{"compound": "Cu2CdSnSeTe3", "space_group": "P1", "method": "r2SCAN", "average volume per atom [Å³ per atom]": 28.8}
{"compound": "trigonal Nb6C", "space_group": "P-31m", "system": "constrained to the Zr6C lattice", "method": "PBEsol", "near-Fermi-level density of states (DOS, window half-width ≈ 0.2 eV) [states/eV per atom]": 1.214, "elastic stiffness constant C11 [GPa]": -74.99, "elastic stiffness constant C12 [GPa]": 118.1, "elastic stiffness constant C13 [GPa]": 54.22, "elastic stiffness constant C33 [GPa]": 106.0, "elastic stiffness constant C44 [GPa]": -0.98}
{"compound": "ZrSi5C6", "space_group": "P-4m2", "method": "GFN1-xTB (tight binding)", "remark": "doubtful", "hole conductivity effective mass (directional harmonic mean) [m_e]": 1.371}
{"compound": "BaHfSe3", "space_group": "Amm2", "method": "HSE06", "calculated VBM–CBM gap [eV]": 0.84}
{"compound": "trigonal AuPd2CuSn2", "space_group": "P3m1", "method": "AM05+SOC", "calculated VBM–CBM gap [eV]": 0.00}
{"compound": "orthorhombic Ag2ZnSnS2Te2", "space_group": "Aem2", "method": "MACE-MPA-0 (machine-learned potential)", "heat of formation [eV atom⁻¹]": -0.23}
{"compound": "C4H9NO3", "space_group": "P212121", "observed": "formation enthalpy = -776.3 kJ/mol", "method": "MACE-MPA-0+D3(BJ) (machine-learned potential)", "heat of formation [eV atom⁻¹]": -0.69}
{"compound": "trigonal Ga6SeTe8", "space_group": "P3m1", "method": "LDA", "near-Fermi-level density of states (DOS, window half-width ≈ 0.4 eV) [states/eV per atom]": 0.450}